Calculations on tetragonal Hf-Ti-Mo-Ag compound HfTiMoAg [P4mm] with DFT-PBEsol yield a formation enthalpy of -0.1 eV/atom.
Calculations on L12 Pt3Ag (+0.8% biaxial strain parallel to (001)) with DFT-PBEsol (remark: doubtful) yield a density of states within about 0.2 eV of the Fermi energy of 0.916 states/eV per atom.
Calculations on monoclinic Hf-Ta-Rh compound HfTa3Rh4 [Cm] (+1.6% biaxial strain in (001), no Poisson relaxation) with DFT-PBEsol (remark: without LO-TO splitting) yield an ω_max(Γ) of 197 1/cm.
Calculations on monoclinic MgHgZn2TeSe3 [Cm] with DFT-HSE06 yield a V/N of 27 A^3/atom.
With DFT-r2SCAN, we obtain for tetragonal potassium zinc tin telluride (K2ZnSnTe4) [I-42m] a V/N of 34 A^3/atom.
Calculations on ZrTaSnS6 [P3m1] with rVV10 yield a compression modulus of 41 GPa.
Calculations on tetragonal manganese silicide (MnSi2) [I4/mcm] with DFT-r2SCAN yield a density ρ of 5.016 g/cm³, an average nearest-neighbour interatomic distance of 2.390 Å, a lattice parameter a of 5.655 Å, a c lattice constant of 4.602 Å and an average of the 10 shortest interatomic distances from the Mn site of 2.407 Å. When MnSi2 (tetragonal) is measured, the density is 5.24 g/cm³.
Calculations on triclinic copper vanadium oxide (Cu3V2O8) [P-1] with DFT-HSE06 yield a V/N of 13 A^3/atom. As measured, Cu3V2O8 (P-1) has a volume of 11.98 Å³/atom (diffraction).
Calculations on tetragonal lithium indium gallium telluride (Li2InGaTe4) [I-42m] with DFT-PBEsol (remark: without LO-TO splitting) yield an ω_max(Γ) of 337 1/cm.
Calculations on rutile WO2 (+1% biaxial strain parallel to (100)) with DFT-r2SCAN yield a density of states within about 0.2 eV of the Fermi energy of 0.261 states/eV per atom, a directionally averaged bare plasma frequency of 4.115 eV, an orientation-averaged ρλ product of 16.78 10⁻¹⁶ Ω m², an energy difference ΔE with respect to the unstrained lattice of 2.523 meV per atom and a mean in-plane stress σ∥ (positive = tensile) of 3.680 GPa.
Calculations on rhombohedral zirconium carbide (Zr5C) [R-3m] with DFT-PBEsol yield an elastic modulus C33 of 182.0 GPa, an elastic modulus C44 of 26.64 GPa, a Poisson's ratio (Voigt–Reuss–Hill average) of 0.320, a longitudinal sound velocity vl (polycrystalline) of 5.032 km/s, a S-wave velocity of the polycrystalline material of 2.587 km/s and a θD^el of 319.5 K.
With PET-MAD-S 1.6 (machine-learned potential), we obtain for trigonal cadmium zinc selenide (Cd7ZnSe8) [P3m1] a formation enthalpy of -0.8 eV/atom.
Calculations on rhombohedral scandium indium nitride (ScInN2) [R3m] (+0.75% uniaxial deformation along [0001]) with vdW-DF-cx yield an energy difference ΔE with respect to the unstrained lattice of 0.448 meV per atom and a σ_uniaxial (tensile > 0) of 1.308 GPa.
With SevenNet-0 (machine-learned potential), we obtain for trigonal Nb6CN2 [P-31m] a V/N of 14 A^3/atom.
Calculations on Y3AuZn2 [P-3m1] with DFT-r2SCAN yield a ρλ along the c-axis of 19.81 10⁻¹⁶ Ω m².
With r2SCAN+rVV10, we obtain for tetragonal ruthenium palladium silicide (RuPdSi) [P4/nmm] a density of states within about 0.4 eV of the Fermi energy of 0.900 states/eV per atom.
Calculations on SnO2 [Pbca] (+1% biaxial strain in the (001) plane) with rigid-ion Morse (force field) (remark: doubtful: this method may have relaxed the cell to another structure than the given one) yield a lowest optical phonon frequency at Γ (imaginary shown as negative) of 56.82 1/cm.
With PET-MAD-S 1.6 (machine-learned potential), we obtain for rhombohedral ZnCN2 [R-3m] (remark: without LO-TO splitting) an ω_max(Γ) of 2011 1/cm.
With DFT-PBEsol, we obtain for orthorhombic hafnium molybdenum germanide (HfMoGe) [Pnma] (-1% biaxial strain parallel to (010)) (remark: without LO-TO splitting) an ω_max(Γ) of 317 1/cm.
With SCAN, we obtain for trigonal KGeP [P3m1] a V/N of 25 A^3/atom.
Calculations on monoclinic Li3H3I2ClBr3 [Cm] (+1% biaxial strain parallel to (001)) with DFT-PBEsol yield an energy difference ΔE with respect to the unstrained lattice of 0.365 meV per atom and a mean in-plane stress σ∥ (positive = tensile) of 0.233 GPa.
With r2SCAN+D3(BJ), we obtain for Sr2LaNbO6 [C2/m] a mh* (harmonic average over directions) of 3.112 mₑ.
Calculations on IrPd3In4 [P4/mmm] with DFT-HSE06 (remark: doubtful: it includes the strain energy of another functional's geometry) yield a formation enthalpy of -0.6 eV/atom.
With DFT-HSE06, we obtain for W3Mo [R-3m] a formation enthalpy of 0.0 eV/atom.
Calculations on MgCd2S3 [Cmc21] with DFT (LDA) yield a theoretical Eg (direct) of 1.619 eV.
With DFT-r2SCAN, we obtain for triclinic Na2TlBiIBr5 [P1] a V/N of 35 A^3/atom.
Calculations on monoclinic barium strontium copper antimonide (BaSr3Cu4Sb4) [C2/m] with DFT-r2SCAN yield a formation enthalpy of -0.8 eV/atom.
Calculations on tetragonal magnesium niobium oxide (Mg4NbO5) [I4/m] with DFT-r2SCAN yield a formation enthalpy of -2.5 eV/atom.
Calculations on cubic nickel tantalum fluoride (NiTaF6) [Fm-3m] with PET-OMat-S (machine-learned potential) yield a lowest optical phonon frequency at Γ (imaginary shown as negative) of -40.46 1/cm.
With DFT-r2SCAN, we obtain for rhombohedral RbBrF2 [R-3m] a static dielectric constant κ of 5.
Calculations on Cs2TlInI4 [P2/m] with DFT-PBEsol yield a V/N of 47 A^3/atom.
With DFT-r2SCAN, we obtain for orthorhombic BaSi6N8O [Imm2] (under an applied pressure of 6 GPa) a static dielectric constant κ of 11.